Computed values

- SrIrZn2 (space group R3m): DFT (r2SCAN) (remark: without LO-TO splitting) highest optical phonon frequency at Γ 227 1/cm
- Cd2Hg2ZnS5 (space group R3m), ε_biax = -0.75% in the (0001) plane: Stillinger-Weber (force field) cell volume per atom 23.6 A^3/atom
- MgNi (space group P4/mmm): DFT-LDA electronic density of states near the Fermi level (within about 0.2 eV) 0.528 states/eV per atom
- CdI2-type hafnium diselenide, ε_biax = -1.2% in the (0001) plane: HSE06+D3(BJ) calculated E_g (direct) 2.201 eV [expt.: unstrained HfSe2 (1T, P-3m1): smallest direct gap = 2.02 eV (reflectivity)]
- InAl3As2Sb2 (space group R3m), at 6 GPa: hybrid DFT (HSE06) calculated E_g (direct) 1.434 eV
- Ti4S5Se3 (space group Pm): r2SCAN+rVV10 electronic density of states near the Fermi level (within about 0.4 eV) 0.232 states/eV per atom
- ZrP2O6F2 (space group P-3m1): rVV10 (remark: without LO-TO splitting) highest optical phonon frequency at Γ 1097 1/cm
- Ca2Mg2Ag3AuZn2 (space group C2): DFT (r2SCAN) cell volume per atom 21.3 A^3/atom